With r²SCAN+rVV10, we obtain for trigonal CoNi2Be3 in P-3m1, no. 164 a B0 of 209 GPa.

Calculations on the (111) surface plane of tetragonal Hf2Ni in I4/mcm, no. 140 (spin-unpolarized) with r²SCAN yield a surface energy γ of 2.14 J/m².

With r²SCAN, we obtain for SnGeO4 in I41/a a B0 of 196 GPa.

When LiCoO2 (R-3m) is measured, the density is 5.1 g/cm³. With r²SCANh, we obtain for O3-lithium cobalt oxide a calculated smallest valence-to-conduction band separation at the same k-point of 3.49 eV, a density of 5.16 g cm⁻³ and an energy relative to competing phases of -66 meV per atom.

With an independent-particle absorption spectrum (r²SCAN+rVV10, shifted to HSE06's gap), we obtain for monoclinic Cu2CdSiTeSe3 in Cm, no. 8 a calculated energy of the absorption threshold above the fundamental gap of 0.06 eV, a birefringence at a wavelength of 589 nm of 0.122 and a 589 nm refractive index of 3.18.

With HSE06, we obtain for monoclinic C2O2F6 in C2, no. 5 a calculated smallest valence-to-conduction band separation at the same k-point of 7.61 eV.

With r²SCAN, we obtain for tetragonal RuTa2O6 in P4_2/mnm, no. 136 a density of 8.96 g cm⁻³, an energy relative to competing phases of 80 meV per atom and a cohesive energy per atom of 6.88 eV/atom.

With r²SCAN+U, we obtain for monoclinic barium monoferrite in P2_1, no. 4 a B0 of 70 GPa.

With r²SCAN with the gap of HSE06, with independent particles, we obtain for monoclinic Pb6TiO8 in P2_1/c, no. 14 (gap: HSE06, wavelength: 248, period: 100, width: 30, height: 150) a film refractive index at 248 nm of 2.75 and a film k at 248 nm of 1.71.

Calculations on cubic LuAP in Ia-3, no. 206 with r²SCAN yield a volume of 11.2 Å³/atom.

With r²SCAN+U, we obtain for GeVO4 in I41md a calculated smallest valence-to-conduction band separation at the same k-point of 1.54 eV and a calculated band-gap energy (incl. SOC) of 1.49 eV.

With isotropic Eliashberg theory in r²SCAN, we obtain for orthorhombic MoRu3B8 in Pmm2, no. 25 (spin-orbit: if heavy) an isotropic Eliashberg Tc (r2SCAN, SOC-corrected where applicable) of 0.0 K.

With r²SCANh, we obtain for cubic Ru2SiO4 in Fd-3m, no. 227 a magnetic moment of 0.00 μB per atom.

Calculations on orthorhombic YWB4 in Pbam, no. 55 with r²SCAN yield a density of 8.25 g cm⁻³, an energy relative to competing phases of -40 meV per atom, a cohesive energy per atom of 6.77 eV/atom and an electronic density of states at the Fermi level N(EF) of 0.03 per eV per atom.

Calculations on Be2GeB2O7 in Imm2 with HSE06 yield a calculated smallest valence-to-conduction band separation at the same k-point of 4.47 eV.

Calculations on orthorhombic HfSnSe3 in Pnma, no. 62 with r²SCAN+rVV10 yield a B0 of 29 GPa.

With r²SCAN, we obtain for rhombohedral FeCoSi4 in R-3m, no. 166 a solar absorptance of a flat surface of 38 %, a visible light transmittance of a film 10 nm thick of 58 %, a LSPR quality factor −ε′/ε″ (λ = 555 nm) of 0.14 and a R(555 nm) of 35 %.

With r²SCAN, we obtain for MgZr3N in Pm-3m a magnetic moment of 0.00 μB per atom.

Experiment gives MoS2 (P63/mmc) a highest zone-centre phonon of 470 cm⁻¹ (300 K, infrared reflectivity). Calculations on hexagonal molybdenum disulfide in P6_3/mmc, no. 194 with HSE06+D3 yield a frequency of the highest optical mode at Γ calculated with the HSE06 hybrid functional, neglecting LO–TO splitting of 506 cm-1, a Raman scattering efficiency of the strongest peak above 50 cm⁻¹ (HSE06) of 3387.6 10⁻⁹ per cm and steradian, a strongest-peak-to-total Raman area ratio A_peak/A_total (HSE06) of 57 % and a total Raman scattering efficiency above 50 cm⁻¹ (HSE06, LO modes excluded) of 5972.6 10⁻⁹ per cm and steradian.

Calculations on cubic perovskite CsCdBr3 in Pm-3m (temperature: 600, bands: hse06, doping: 21) with Boltzmann transport at a constant relaxation time (r²SCAN's bands fitted to HSE06's, with spin-orbit coupling) yield a maximum n-type power factor at 600 K (τ = 10 fs) of 5.0 μW/(cm K²), an n-type PF_max (best axis, 600 K, τ = 10 fs) of 5.0 μW/(cm K²), an n-type power factor anisotropy at 600 K (best-axis peak over worst-axis value at the same doping) of 1.0, a p-type Seebeck coefficient S (CRTA, p = 10²¹ cm⁻³, T = 600 K) of 159 uV/K, a conductivity mass for p-type doping of 10²¹ cm⁻³ at 600 K of 1.43 m_0 and a Fermi surface complexity factor at a hole concentration of 10²¹ cm⁻³ and 600 K of 3.6.

With r²SCAN+D4, we obtain for TiTaTe4 in P2/m a volume of 27.9 Å³/atom.

With r²SCAN+rVV10, we obtain for the (10-11) surface of SrAs in P-62m a surface energy γ of 0.87 J/m².

With PBEsol, we obtain for the (0001) surface of Y4NiRh2Pd in R-3m (no spin) a WF of 3.29 eV.

Calculations on the (111) surface plane of L12 PdCu3 with PBEsol yield a surface energy γ of 1.62 J/m².

With r²SCAN+rVV10, we obtain for tetragonal KInBi in P4/nmm, no. 129 a shear modulus μ of 4 GPa and a modulus of elasticity of 12 GPa.

With PBEsol, we obtain for the (107) surface plane of tetragonal Ni2Ir2Pt in I4/mmm, no. 139 (spin-unpolarized) a WF of 5.35 eV.

Calculations on Cs3NaHf2O6 in Ima2 with r²SCAN yield a B0 of 37 GPa.

Calculations on cubic Be4B6O12Se in I-43m, no. 217 with r²SCAN yield a B0 of 204 GPa.

With r²SCAN, we obtain for monoclinic SmY2Ta3O12 in P2/c, no. 13 (remark: 4f moments left out) a magnetic moment of 0.00 μB per atom.

Calculations on monoclinic Dy6MgSc2HfS14 in P2/m, no. 10 with r²SCAN+rVV10, from the Fermi surface yield a direction-averaged plasma frequency of 1.84 eV.

With r²SCAN+U, we obtain for rhombohedral CoAlO3 in R3c, no. 161 (spin-unpolarized) a volume of 8.5 Å³/atom.

Calculations on trigonal KZnAlAs2 in P3m1, no. 156 with r²SCAN+rVV10 yield a volume of 23.4 Å³/atom.